Computed values

compound	space group	case	functional	remark	result	experiment
KNaNb2O6	Imm2	-	r2SCAN	-	net magnetic moment μ 0.00 μ_B/atom	-
CsUS$_3$	R$\bar{3}$	-	r²SCAN+rVV10	-	crystallographic density D$_x$ 4.65 g cm⁻³; energy above the lowest-energy combination of other phases 17 meV/atom; E$_{coh}$ per atom 4.82 eV per atom	-
NiPtF6	R-3	-	PBE	-	maximum local magnetic moment 1.61 μB; saturation magnetic polarisation J$_s$ 0.23 T; lowest energy among non-FM spin configurations, referenced to FM 4 meV per magnetic atom	saturation moment per atom = 0.136 μB (LiSbF6 type, 4.2 K, magnetization vs 1/H)
TiAuAl	P6$_3$/mmc	spin-paired calculation	r2SCAN	-	volume 16.2 Å3/atom	-
3R-zirconium dichloride	-	-	diffusion Monte Carlo on cohesion (with LDA's fixed nodes)	-	diffusion Monte Carlo cohesive energy 4.87 eV per atom	-
Sc2Rh3Sn3	P63/mcm	-	r2SCAN	-	volume 19.1 Å3/atom	-
Ba$_2$FeWO$_6$	P$\bar{6}$m2	-	r²SCAN+U	-	E$_{form}$ -2.53 eV per atom	-
NiTiN	P4/nmm	-	r2SCAN	-	B$_0$ 240 GPa	-
ThCo5	P6/mmm	-	PBE	-	net magnetic moment μ 1.04 μ_B/atom	saturation moment per atom = 0.783 μB (0 K)
Li$_2$Ba$_2$BeSi$_5$O$_{14}$	P2	-	r2SCAN	-	calculated band gap 5.65 eV	-
NaNi$_2$SbO$_6$	C2/m	-	r²SCAN+U	-	E$_{form}$ -1.34 eV per atom	-
MnGeO$_4$	I4$_1$md	-	r2SCAN	-	B$_0$ 254 GPa	-
Hg$_2$Pt$_3$O$_8$	C2/m	-	r2SCAN	-	crystallographic density D$_x$ 10.71 g cm⁻³; energy above the lowest-energy combination of other phases 15 meV/atom; E$_{coh}$ per atom 3.68 eV per atom	-
PbPtBr6	R-3	-	r²SCAN+rVV10	-	crystallographic density D$_x$ 5.98 g cm⁻³; energy above the lowest-energy combination of other phases 42 meV/atom; E$_{coh}$ per atom 2.84 eV per atom	-
V$_4$Os$_2$BeSi	P1	-	r2SCAN	-	volume 12.5 Å3/atom	-
KHgAs	P6$_3$/mmc	-	r2SCAN	-	volume 29.9 Å3/atom	volume = 29.24 Å³/atom (diffraction)
goethite (iron oxyhydroxide)	Pnma	-	r²SCAN+U	-	E$_{form}$ -1.49 eV per atom	formation enthalpy = -133.6 kcal/mol (α, goethite)
CsSbS$_2$	C2/c	-	r²SCAN+rVV10	-	E$_{form}$ -0.87 eV per atom	-
Sr$_2$YAgSe$_4$	Cmmm	-	r2SCAN	-	volume 27.8 Å3/atom	-
TiSiTe3	P-1	-	r2SCAN	-	maximum local magnetic moment 0.82 μB; saturation magnetic polarisation J$_s$ 0.00 T; lowest energy among non-FM spin configurations, referenced to FM -2 meV per magnetic atom	-
TlCaF$_3$	R3c	-	HSE06	-	calculated minimum direct band gap 5.72 eV; crystallographic density D$_x$ 5.57 g cm⁻³; energy above the lowest-energy combination of other phases 21 meV/atom	-
Ba$_4$Bi$_4$O$_{11}$	P$\bar{1}$	-	r2SCAN	-	calculated minimum direct band gap 0.81 eV	-
Be$_3$MnTe$_4$	I$\bar{4}$2m	-	HSE06	-	net magnetic moment μ 0.00 μ_B/atom	-
europium(II) phosphate	P$\bar{3}$	-	r2SCAN	the magnetic order is undecided	maximum local magnetic moment 6.75 μB; saturation magnetic polarisation J$_s$ 1.13 T; lowest energy among non-FM spin configurations, referenced to FM 0.0 meV per magnetic atom	-